With HISS, we obtain for trigonal LiPd<sub>2</sub>Au<sub>9</sub> (space group #164) a theoretical energy band gap of 0.00 eV.
With PET-OMat-S (machine-learned potential), we obtain for trigonal K<sub>2</sub>RhO<sub>2</sub>F (space group #164) a V/N of 14.4 Å^3/atom.
With PET-OMat-S (machine-learned potential), we obtain for cubic MgTiPtPd (space group #216) a V/N of 15.9 Å^3/atom.
Calculations on rhombohedral In<sub>3</sub>Ga<sub>2</sub>AsSb<sub>4</sub> (space group #160) with DFT-PBEsol yield a softest optical mode frequency at q = 0 (negative if unstable) of 26.99 1/cm.
With SevenNet-l3i5 (machine-learned potential), we obtain for hexagonal La<sub>2</sub>Ni<sub>2</sub>SiAs (space group #187) a bulk modulus of 99 GPa.
With TM, we obtain for rhombohedral BaCaIrGa (space group #160) a DOS near E<sub>F</sub> (about ±0.2 eV) of 0.835 states/eV per atom.
With rVV10, we obtain for monoclinic HfTiS<sub>2</sub>Se<sub>2</sub> (space group #10) a V/N of 22.8 Å^3/atom.
With DFT-r2SCAN, we obtain for monoclinic RbHS (space group #11) ((010) plane strained biaxially by -0.75%) a softest optical mode frequency at q = 0 (negative if unstable) of 35.68 1/cm, a mean electronic dielectric constant ε<sub>∞</sub> of 2.660 and a n<sub>∞</sub> (orientational average) of 1.631.
Calculations on hexagonal Mg<sub>3</sub>PdGa<sub>2</sub>Al<sub>3</sub> (space group #189) with SevenNet-0 (machine-learned potential) yield an isotropic shear modulus μ (Hill approximation) of 13.73 GPa, a Hill Young's modulus E<sub>H</sub> of 38.58 GPa, a C11 of 87.89 GPa, a C12 of 58.04 GPa, a C13 of 58.85 GPa and a C33 of 83.58 GPa.
With DFT-HSE06, we obtain for CsRb2KS2 (space group P-4m2) (+2.4% uniaxial strain along [100]) a theoretical energy band gap of 2.84 eV.
With DFT-r2SCAN, we obtain for MnRu (space group Pmma) a DOS near E<sub>F</sub> (about ±0.4 eV) of 1.039 states/eV per atom and a frequency of the highest optical mode at Γ in the computed cell of 281.4 1/cm.
With DFT-PBEsol, we obtain for monoclinic Ba<sub>2</sub>ZnO<sub>2</sub>Cl<sub>2</sub> (space group #12) a static ε<sub>r</sub> of 12.3.
Calculations on Fr₂KYBr₆ (space group Fm3̄m) with DFT-HSE06 yield a theoretical energy band gap of 5.34 eV.
With DFT-PBEsol, we obtain for W2B3 (space group Imm2) a softest optical mode frequency at q = 0 (negative if unstable) of 146.4 1/cm, a dimensionless electron–phonon coupling λ<sub>el</sub>-ph of 0.421 and an electronic mean free path at T = 300 K of 9.102 nm.
Calculations on orthorhombic SrCaCd<sub>2</sub> (space group #38) (with the lattice vectors of SrCaAg<sub>2</sub>) with vdW-DF-cx yield a DOS near E<sub>F</sub> (about ±0.2 eV) of 0.865 states/eV per atom and a mean magnitude of the group velocity on the Fermi surface of 4.075 10⁵ m/s.
Calculations on tetragonal AlN (space group #136) ((110) plane strained biaxially by +2%) with DFT-PBEsol yield a V/N of 11.2 Å^3/atom. In experiments on unstrained AlN (P63mc), the volume is 10.43 Å³/atom (diffraction).
With DFT-PBEsol, we obtain for monoclinic TiAl<sub>2</sub> (space group #10) a dimensionless electron–phonon coupling λ<sub>el</sub>-ph of 0.275 and an electronic mean free path at T = 300 K of 7.578 nm.
Calculations on tetragonal Ti<sub>2</sub>VSi<sub>2</sub> (space group #127) with DFT-HSE06 yield a V/N of 14.2 Å^3/atom.
Calculations on tetragonal TiRuAl<sub>6</sub> (space group #123) with DFT-HSE06 yield a DOS near E<sub>F</sub> (about ±0.2 eV) of 0.321 states/eV per atom, an isotropic shear modulus μ (Hill approximation) of 81.54 GPa, a Hill Young's modulus E<sub>H</sub> of 203.2 GPa, a C11 of 233.3 GPa, a C12 of 76.06 GPa and a C13 of 93.00 GPa.
Calculations on monoclinic LaHgHfP<sub>3</sub> (space group #11) with MACE-MPA-0 (machine-learned potential) yield a softest optical mode frequency at q = 0 (negative if unstable) of 29.91 1/cm.
Calculations on cubic MgZnGa (space group #216) with DFT-PBEsol yield a theoretical energy band gap of 0.00 eV.
Calculations on Cs₂RbInF₄ (space group P2/m) with DFT-HSE06 yield a calculated density of 4.486 g/cm^3, an average nearest-neighbor distance ⟨d<sub>NN</sub>⟩ of 2.876 Å, a lattice parameter a of 7.156 Å, a b-axis length of 4.141 Å, a lattice parameter c of 7.167 Å and a lattice parameter β (conventional cell) of 109.1 deg.
Calculations on trigonal Cd<sub>2</sub>Hg<sub>2</sub>SeTe<sub>3</sub> (space group #156) with Stillinger-Weber (force field) (remark: without LO-TO splitting) yield a highest phonon wavenumber at q = 0 (without LO–TO splitting) of 218 1/cm.
Calculations on trigonal W<sub>3</sub>MoS<sub>5</sub>Se<sub>3</sub> (space group #156) (-0.8% [11-20] uniaxial strain) with rVV10 (remark: without LO-TO splitting) yield a highest phonon wavenumber at q = 0 (without LO–TO splitting) of 438 1/cm.
With DFT-HSE06, we obtain for tetragonal SrZnSi<sub>3</sub> (space group #107) a DOS near E<sub>F</sub> (about ±0.2 eV) of 0.242 states/eV per atom.
With PET-OMAD-S (machine-learned potential), we obtain for cubic Ti<sub>2</sub>C (space group #227) a V/N of 13.0 Å^3/atom.
Calculations on hexagonal Ti<sub>3</sub>ZrC<sub>4</sub> (space group #187) with DFT-PBEsol yield a formation enthalpy of -0.78 eV atom⁻¹.
With DFT-r2SCAN, we obtain for rhombohedral Sr<sub>3</sub>CaN<sub>2</sub>F<sub>2</sub> (space group #166) a softest optical mode frequency at q = 0 (negative if unstable) of -77.71 1/cm, a mean electronic dielectric constant ε<sub>∞</sub> of 4.207 and a n<sub>∞</sub> (orientational average) of 2.051.
With DFT (LDA), we obtain for trigonal Ta<sub>6</sub>CN<sub>2</sub> (space group #149) a DOS near E<sub>F</sub> (about ±0.2 eV) of 0.284 states/eV per atom.
Calculations on rhombohedral TiRuCN (space group #166) with DFT-HSE06 (remark: doubtful: it includes the strain energy of another functional's geometry) yield a formation enthalpy of -0.32 eV atom⁻¹.
With EV93, we obtain for orthorhombic AgNCO (space group #63) (ε<sub>biax</sub> = +1.6% in the (010) plane, all other strains zero) a theoretical min. direct gap of 2.533 eV.
Calculations on Cu7Si (space group Fm-3m) with HSE12s yield a theoretical energy band gap of 0.00 eV.